Computed values

TiMoCN (space group Cm) (-1.2% biaxial strain in the (001) plane) was studied in LDA, where its volume equals 10.3 Å³ per atom.
Within PBEsol, WC-type NbN (space group P-6m2) (+1.5% biaxial strain in the (0001) plane) is found to have a strain normal to the (0001) plane of -0.522 %.
Na₂VNbO₆ (space group Fm3̄m) was studied in PBEsol (remark: doubtful), where its hole mass (harmonic mean over directions) equals 1.568 m_e.
Within r2SCAN, NiInSi (space group I4mm) is found to have a density of states within about 0.2 eV of the Fermi level of 0.508 states/eV per atom and a mean Fermi velocity of 8.060 10⁵ m/s.
In experiments on unstrained MnNb2O6 (Pbcn), the volume is 11.73 Å³/atom (diffraction). MnNb₂O₆ (space group P4₂/mnm) (uniaxially strained by -0.8% along [110]) was studied in PBEsol, where its volume equals 11.4 Å³ per atom.
Within LDA, MoSeTe (space group P6₃mc) is found to have a hole mass (harmonic mean over directions) of 1.169 m_e.
InGaPAs (space group R3m) (uniaxially strained by +1.5% along [0001]) was studied in PBEsol, where its volume equals 24.2 Å³ per atom.
Cs4PbSnSe6 (space group Cm) was studied in PET-OMat-S (machine-learned potential), where its volume equals 43.6 Å³ per atom.